Simulation summary

Task: estimate the r²SCAN result for monoclinic IrSiTe (P21/c).
Answer: volume 19.5 Å³/atom

Task: estimate the PET-MAD-S 1.6 (machine-learned potential) result for rhombohedral RaPtCl6 (R-3m).
Answer: volume 27.3 Å³/atom

Q: What does EAM (force field) give for monoclinic FePd4Ni7 (P2/m)?
A: The volume is 12.5 Å³/atom.

Q: What does GGA-PBEsol give for Al5Si (P-62m)?
A: The volume is 15.9 Å³/atom.

Q: What does GGA-PBEsol give for orthorhombic Fe4PdNi5 (Pmmm)?
A: The volume is 11.2 Å³/atom.

Q: What does GGA-PBEsol give for orthorhombic Sc6Zn5Si (Cmmm)?
A: The volume is 17.8 Å³/atom.

Task: estimate the HSE result for orthorhombic SrSn2Te3 (Immm).
Answer: volume 34.2 Å³/atom

Task: estimate the GGA-PBEsol result for tetragonal IrAl3 (P42/mnm).
Answer: volume 17.1 Å³/atom

Task: estimate the GGA-PBEsol result for orthorhombic GaAl3SbPAs2 (Amm2).
Answer: volume 23.6 Å³/atom

Task: estimate the GGA-PBEsol result for tetragonal TiPt2Al (P4/mmm).
Answer: volume 14.6 Å³/atom

Q: What does GGA-PBEsol give for cubic CsKNaUCl6 (F-43m)?
A: The volume is 31.4 Å³/atom.

Task: estimate the GGA-PBEsol result for hexagonal Mg3RhPt2In3 (P-62m).
Answer: volume 17.9 Å³/atom

Q: What does r²SCAN give for rhombohedral RbBrF6 (R-3m)?
A: The volume is 16.2 Å³/atom.

Q: What does PET-OMat-S (machine-learned potential) give for tetragonal Rh4Ni2In2BC (I4/mmm)?
A: The volume is 13.3 Å³/atom.

Q: What does r²SCAN give for Ta8Nb3 (C2/m)?
A: The volume is 18.0 Å³/atom.

Task: estimate the r²SCAN+D3(BJ) result for monoclinic Bi2SSeI2 (Pm).
Answer: volume 35.5 Å³/atom

Q: What does r²SCAN give for cubic La4PoTe3 (Pm-3m)?
A: The volume is 34.9 Å³/atom.

Q: What does r²SCAN+rVV10 give for orthorhombic HfZr7Au8In4 (Amm2)?
A: The volume is 20.0 Å³/atom.

Q: What does PET-MAD-S 1.6 (machine-learned potential) give for hexagonal LaH2F (P63mc)?
A: The volume is 12.6 Å³/atom.

Q: What does EAM (force field) give for tetragonal Ti8Al (I4/mmm)?
A: The volume is 17.4 Å³/atom.

Task: estimate the MACE-MPA-0 (machine-learned potential) result for orthorhombic CaAgBi (Cmc21).
Answer: volume 26.8 Å³/atom

Task: estimate the r²SCAN result for tetragonal Y5RuCu4 (P4/mmm).
Answer: volume 20.5 Å³/atom

Task: estimate the r²SCAN result for triclinic Mg2AgAuIn2Te6 (P1).
Answer: volume 33.7 Å³/atom

Q: What does r²SCAN give for orthorhombic HfZrO (Cmmm)?
A: The volume is 15.7 Å³/atom.

Q: What does r²SCAN give for Ta8Au (C2/m)?
A: The volume is 17.9 Å³/atom.

Q: What does r²SCAN+D3(BJ) give for tolbachite (CuCl2) (C2/m)?
A: The volume is 21.1 Å³/atom.
In experiments on it, the volume is 21.92 Å³/atom (diffraction).

Task: estimate the BLYP result for tetragonal Ag2GaBO4 (I-4).
Answer: volume 12.1 Å³/atom

Task: estimate the MACE-MPA-0 (machine-learned potential) result for monoclinic Rb4Hg2O (C2/m) (remark: doubtful: it relaxed to a cell whose proportions differ from the given one's by over 8%).
Answer: volume 44.5 Å³/atom

Task: estimate the CHGNet 0.3.0 (machine-learned potential) result for orthorhombic FeSb2 (Pnnm).
Answer: volume 20.2 Å³/atom
In the lab, FeSb2 (Pnnm) shows a volume of 20.32 Å³/atom (diffraction).

Q: What does r²SCAN give for tetragonal Ba4MgSn (P4/mmm)?
A: The volume is 49.1 Å³/atom.

Task: estimate the GGA-PBEsol result for monoclinic TaAg2Pt2 (Cm).
Answer: volume 15.9 Å³/atom

Task: estimate the GGA-PBEsol result for orthorhombic Ca3Zn (Pnma).
Answer: volume 32.8 Å³/atom